Computed values

ordered Sn1.25Si0.75Pb (space group No. 156) was studied in r²SCAN+rVV10, where its density of states within about 0.4 eV of the Fermi energy equals 0.195 states/eV per atom.

TiMoNbIr (space group No. 216) was studied in r²SCAN+SOC, where its cell volume per atom equals 15.7 Å3/atom.

Within HSE06, D019 Mn3Ge ([0001] axis strained uniaxially by -1.5%) is found to have a density of states within about 0.2 eV of the Fermi energy of 0.490 states/eV per atom, a spin polarisation near the Fermi level of -55.28 %, a highest spin magnetic moment among all atomic sites of 4.261 μ_B, a strain energy of 1.299 meV atom⁻¹ and a uniaxial stress (tension positive) of -1.526 GPa. Experiment gives unstrained Mn3Ge (D0_19, P63/mmc) an ordered moment of 2.4 μB (for Mn, 77 K, composition Mn3.4Ge).

Within LDA, AuAgBr6 (space group No. 149) is found to have a heat of formation of -0.39 eV atom⁻¹.

CsAgCaH4 (space group No. 107) was studied in mTASK, where its conduction-band effective mass equals 1.81 m₀.

Within r2SCAN, SrSnSSe (space group Pmm2) (remark: without LO-TO splitting) is found to have a highest optical phonon frequency at Γ of 211 cm^-1.

Ti4SnS5Se5 (space group No. 156) was studied in HSE06 (remark: doubtful: it includes the strain energy of another functional's geometry), where its heat of formation equals -1.15 eV atom⁻¹.

NbRh7 (space group No. 225) was studied in SCAN, where its cell volume per atom equals 13.9 Å3/atom.

Within PBEsol, CdAg6Al (space group No. 123) is found to have an elastic constant C33 of 133.2 GPa, an elastic constant C44 of 54.46 GPa, a Poisson's ratio from the Hill-averaged bulk and shear moduli of 0.374, a longitudinal wave velocity of the polycrystalline aggregate of 3.991 km s⁻¹, a transverse elastic wave velocity in the polycrystal of 1.788 km s⁻¹ and a θ_D from elastic constants of 234.6 K.

Ba6Sn2PbGe3 (space group C2) was studied in PET-OMat-S (machine-learned potential), where its heat of formation equals -0.62 eV atom⁻¹.

Within LDA, Ga2AlPAs2 (space group No. 119) (+0.8% (001) biaxial strain) is found to have a cell volume per atom of 21.7 Å3/atom.

HfRh2Zn (space group Pmmm) was studied in r²SCAN-L, where its heat of formation equals -0.80 eV atom⁻¹.

InAsS (space group No. 11) was studied in PBEsol+D3(BJ), where its calculated VBM–CBM gap equals 0.00 eV.

montroydite (HgO) ([100]–[001] shear strain: +2.25%) was studied in HSE12, where its calculated VBM–CBM gap equals 2.99 eV. In experiments on unstrained HgO (Pnma), the band gap is 1.9 eV (powder).

Within MS2, Cu4Pt (space group No. 12) (remark: doubtful: it includes the strain energy of another functional's geometry) is found to have a heat of formation of -0.08 eV atom⁻¹.

CdHgZn2Te4 (space group P-42m) was studied in vdW-DF-cx, where its heat of formation equals -0.25 eV atom⁻¹.

Within PBEsol, Pb2O3 (space group P21/c) (+2% uniaxial strain along [100]) is found to have a cell volume per atom of 15.6 Å3/atom. As measured, unstrained Pb2O3 (P21/c) has a volume of 15.28 Å³/atom (diffraction).

Within PBEsol, Pt4Ag3 (space group No. 139) is found to have a bulk modulus B_0 of 199 GPa.

ordered NaSe0.5S0.5 (space group No. 186) was studied in PET-OMat-S (machine-learned potential), where its transverse elastic wave velocity in the polycrystal equals 2.150 km s⁻¹ and its θ_D from elastic constants equals 246.0 K.

Within DD-RSH-CAM, Sn3S2Se4 (space group No. 156) ([0001] axis strained uniaxially by +1%) is found to have a calculated VBM–CBM gap of 1.50 eV.

ZnMg3S3Se (space group No. 160) was studied in sX-LDA, where its calculated minimum direct energy gap equals 2.858 eV.

Within PBEsol, tetragonal YOF is found to have an ε_s of 14.7.

LaHfRh2 (space group No. 123) was studied in r²SCAN+SOC, where its density of states within about 0.2 eV of the Fermi energy equals 0.764 states/eV per atom and its average Fermi velocity equals 3.365 10⁵ m/s.

Within WC, Ba2CaScSb2 (space group No. 115) (remark: doubtful: it includes the strain energy of another functional's geometry) is found to have a heat of formation of -0.79 eV atom⁻¹.

Within r²SCAN+SOC, La4Pd2Zn2BC (space group No. 139) ([100] axis strained uniaxially by +1.2%) is found to have a density of states within about 0.2 eV of the Fermi energy of 0.583 states/eV per atom, a strain energy of 0.562 meV atom⁻¹ and a uniaxial stress (tension positive) of 0.639 GPa.

Within HSE06, Hf2WN3 (space group Immm) (on the lattice of Hf2CrN3) is found to have a density of states within about 0.2 eV of the Fermi energy of 0.225 states/eV per atom.

Within PET-OMat-S (machine-learned potential), LaCoAl5 (space group No. 123) (remark: without LO-TO splitting) is found to have a highest optical phonon frequency at Γ of 365 cm^-1.

Within BEEF-vdW, RbAuS2 (space group P4/mbm) is found to have a shear modulus (VRH average) of 11.59 GPa, a VRH Young's modulus of 29.74 GPa, an elastic constant C11 of 31.10 GPa, an elastic constant C12 of 12.76 GPa and an elastic constant C13 of 9.90 GPa.

Within HSE06, EuMg2Au (space group No. 63) is found to have a bulk modulus B_0 of 38 GPa.

Sr3AlO4F (space group I4/mcm) was studied in PBEsol, where its calculated VBM–CBM gap equals 4.31 eV.

Within MACE-MPA-0 (machine-learned potential), ZrVRu2 (space group No. 123) is found to have a frequency of the lowest Γ-point optical mode (negative values denote imaginary frequencies) of -52.40 cm^-1.

Ag2PtF6 (space group No. 148) ([1-100]–[0001] shear strain: +0.75%) was studied in PET-MAD-S 1.6 (machine-learned potential), where its strain energy equals 0.019 meV atom⁻¹ and its shear stress σ_s equals 0.079 GPa.